Calculated properties

SG4 run on NaLi2IrH6 (P-3m1) finished: atomic volume = 11.4 Å³/atom
MACE-MPA-0+D3(BJ) (machine-learned potential) run on tetragonal lithium magnesium cadmium phosphide (Li2MgCdP2) (P-4m2, #115) finished: atomic volume = 17.6 Å³/atom
rev-vdW-DF2 run on rhombohedral niobium tungsten sulfide (NbWS4) (R3m, #160) finished: atomic volume = 18.4 Å³/atom
GGA-PBEsol run on monoclinic AgPd5 intermetallic (C2/m, #12) finished: atomic volume = 14.9 Å³/atom
rVV10 run on 2H-tantalum diselenide, -2.4% uniaxial strain along [1-100] finished: atomic volume = 22.8 Å³/atom [lab value: unstrained TaSe2 (P63/mmc): volume = 21.58 Å³/atom (diffraction)]
GGA-PBEsol run on rhombohedral In4B3P6Sb (R3m, #160) finished: atomic volume = 20.1 Å³/atom
rev-vdW-DF2 run on WSSe (P3m1), -0.75% biaxial strain in the (0001) plane finished: atomic volume = 19.1 Å³/atom
r²SCAN run on rhombohedral scandium titanium phosphide (Sc8TiP6) (R-3, #148), at 1.5 GPa finished: atomic volume = 19.8 Å³/atom
GGA-PBEsol run on MgSn2Bi2 (R-3m) finished: atomic volume = 29.3 Å³/atom
MACE-MPA-0 (machine-learned potential) run on Mn2FePtPd2 (P4mm), +1.5% uniaxial strain along [110] (remark: not the ground state) finished: atomic volume = 14.9 Å³/atom
r²SCAN run on Zr8Cr (I4/mmm) finished: atomic volume = 21.8 Å³/atom
GGA-PBEsol run on tetragonal YInOSe2 (P4/nmm, #129) finished: atomic volume = 20.7 Å³/atom
vdW-DF3-opt1 run on cubic Cu4Cd3PbBi4 intermetallic (P-43m, #215) finished: atomic volume = 22.9 Å³/atom
HSE run on SnSi4Ge4C (Cm), +2.25% biaxial strain in the (100) plane finished: atomic volume = 20.6 Å³/atom
LDA run on Cr2FeGaN (P4/mmm) finished: atomic volume = 10.3 Å³/atom
PBEsol+D3(BJ) run on chalcopyrite zinc tin phosphide, -2% biaxial strain in the (001) plane finished: atomic volume = 21.2 Å³/atom
PET-OMat-S (machine-learned potential) run on Mo2Ti3Hf2N7 (R3m) finished: atomic volume = 10.3 Å³/atom
vdW-DF2 run on cubic strontium manganese oxide (Sr3MnO) (Pm-3m, #221) finished: atomic volume = 29.4 Å³/atom
r²SCAN run on orthorhombic yttrium orthoaluminate finished: atomic volume = 10.2 Å³/atom [lab value: YAlO3 (P63/mmc): volume = 12.34 Å³/atom (diffraction)]
r²SCAN run on rhombohedral lead cadmium tin selenide (Pb2Cd2SnSe5) (R-3m, #166), R-3m order with 25% unlike pairs finished: atomic volume = 26.3 Å³/atom
WC run on tetragonal FeSn4 intermetallic (P4/mcc, #124) finished: atomic volume = 22.3 Å³/atom
AM05 run on tetragonal Al2GeTe (I-42d, #122), at 4 GPa finished: atomic volume = 25.0 Å³/atom
GGA-PBEsol run on trigonal sodium lithium niobium telluride (NaLiNb2Te4) (P-3m1, #164) finished: atomic volume = 23.4 Å³/atom
MEAM (force field) run on monoclinic CrCo2 intermetallic (Cm, #8) finished: atomic volume = 11.2 Å³/atom
r²SCAN run on orthorhombic Ni5Al3 intermetallic (Cmmm, #65) finished: atomic volume = 11.3 Å³/atom
r²SCAN run on orthorhombic ordered SnS0.2Te0.8 (Imm2, #44) finished: atomic volume = 31.6 Å³/atom
Stillinger-Weber (force field) run on hexagonal zinc sulphide (ZnS) (P6_3mc, #186), +1% biaxial strain in the (0001) plane finished: atomic volume = 19.9 Å³/atom [lab value: unstrained ZnS (16-layer polytype, P63mc): volume = 19.78 Å³/atom (diffraction)]
LDA run on 1T-titanium(IV) sulfide (P-3m1, #164), +2% uniaxial strain along [0001] finished: atomic volume = 17.6 Å³/atom [lab value: unstrained TiS2 (P-3m1): volume = 19.14 Å³/atom (diffraction)]
SevenNet-0 (machine-learned potential) run on rhombohedral copper(II) oxide (CuO) (R3m, #160) finished: atomic volume = 11.6 Å³/atom [lab value: CuO (C2/c): volume = 10.11 Å³/atom (diffraction)]
GFN1-xTB (tight binding) run on hexagonal AgCu7 intermetallic (P-6m2, #187), at 9 GPa finished: atomic volume = 14.6 Å³/atom
r²SCAN run on orthorhombic Cu2Bi2HfO4SeS (Cmcm, #63) finished: atomic volume = 14.9 Å³/atom
GGA-PBEsol run on tetragonal MnPd3Zn4 intermetallic (P4/mmm, #123), +2% biaxial strain in the (001) plane finished: atomic volume = 13.7 Å³/atom